First-principles data

[PBEsol+DMFT] Fe5 Zn1 [P4/mmm]: theoretical energy band gap = 0.00 eV
[HSE] Hg4 Se2 Te3 Zn1 [I-4m2], (001) biaxial strain, ε = +0.5%: theoretical energy band gap = 0.18 eV
[vdW-DF-cx] Zr2Au2C [R-3m]: theoretical energy band gap = 0.00 eV
[DFT-LDA] Ge1 Ir1 Te4 [P2/m]: theoretical energy band gap = 0.00 eV
[r2SCAN+SOC] Cu4 Fr3 Rb1 [Pmmm], lattice parameters set to Fr3RbAu4 values: theoretical energy band gap = 0.00 eV
[PBE0-1/3] wurtzite CdSe [P63mc], +2.25% shear strain between [11-20] and [0001]: theoretical energy band gap = 2.69 eV; vs measured: unstrained CdSe (hexagonal, P63mc): band gap = 1.75 eV (293 K)
[GGA-PBEsol] Ag4 Se2 Te1 [P1]: theoretical energy band gap = 0.00 eV
[mBEEF] Al1 Li1 Se2 [I-42d]: theoretical energy band gap = 3.97 eV; vs measured: Al1 Li1 Se2 (Pna21): band gap = 3.6 eV (powder, optical band gap)
[GGA-PBEsol] Mg1 Mn2 Rh3 [P4/mmm]: theoretical energy band gap = 0.00 eV
[rVV10] C12H9NOS2 [P21/c], 1 GPa (remark: doubtful: the cell isn't fully relaxed): theoretical energy band gap = 2.36 eV
[r²SCAN] Ag1 Ti2 [I4/mmm], -2.25% uniaxial strain parallel to [001]: theoretical energy band gap = 0.00 eV
[r²SCAN] tetragonal ZnV2O4, (100) biaxial strain, ε = +2%: theoretical energy band gap = 0.00 eV
[HSE] Ga5 Os1 U1 [P4/mmm], (100) biaxial strain, ε = +3%: theoretical energy band gap = 0.00 eV
[DFT-LDA] Al4 Co2 Pt1 [C2/m], R-3m-ordered, unlike-pair fraction 100%: theoretical energy band gap = 0.00 eV
[HSE] Ni5 Si1 [Pmmn], spin-paired calculation: theoretical energy band gap = 0.00 eV
[HSE12s] SrMgAg2In2 [P-3m1], -0.5% biaxial strain in the (0001) plane: theoretical energy band gap = 0.00 eV
[HSE] Ba1 Cu1 Lu1 S2 Te1 [Cmcm]: theoretical energy band gap = 1.21 eV
[HSE] Mn1 Mo2 [I4/mmm] (remark: not the ground state): theoretical energy band gap = 0.00 eV
[HISS] TaMoN2 [Pmm2], Pmm2 order with 33% unlike pairs: theoretical energy band gap = 0.00 eV
[SCAN] As2 Hf1 Ti2 Zr1 [Cmmm]: theoretical energy band gap = 0.00 eV
[HISS] HfNb6C2N5 [Imm2], at 16 GPa: theoretical energy band gap = 0.00 eV
[HSE] Sn1 Ta1 Ti2 [P42/mmc]: theoretical energy band gap = 0.00 eV
[optB88-vdW] Ag5 Ge1 [R32]: theoretical energy band gap = 0.00 eV
[GGA-PBEsol] Cd3 Mg1 S1 Se3 [P3m1]: theoretical energy band gap = 0.96 eV
[HSE] Al2Te5 [Cmc21], on the lattice of In2Te5: theoretical energy band gap = 1.48 eV
[GGA-PBEsol] Rh3 Sc1 Zr2 [Immm], lattice parameters set to Zr2TiRh3 values: theoretical energy band gap = 0.00 eV
[HSE12] TaMo15 [Pm-3m], +1.5% biaxial strain in the (001) plane: theoretical energy band gap = 0.00 eV
[r2SCAN+SOC] Al5 W1 [R32], (10-10) biaxial strain, ε = -2%: theoretical energy band gap = 0.00 eV
[r2SCAN+rVV10] Bi1 Ni2 O8 Sb1 [Imm2]: theoretical energy band gap = 0.00 eV
[HSE] RbZn4P3 [R-3m], on the lattice of KZn4P3: theoretical energy band gap = 0.97 eV
[GGA-PBEsol] F6 In1 Mo1 Na1 [P312]: theoretical energy band gap = 0.00 eV
[rMS-RPBEl] Co1 Mo4 Ta1 [Cmmm]: theoretical energy band gap = 0.00 eV